Calculated properties

Measurements on NaCl (Fm-3m) find a bulk modulus of 25.1 GPa. We ran GGA-PBE on table salt and found that its K0 is 24 GPa.
In the lab, AlSb (F-43m) shows a volume of 28.86 Å³/atom (diffraction). When wurtzite aluminum antimonide is calculated with GGA-PBE, the V/N is 30.1 Å³/atom.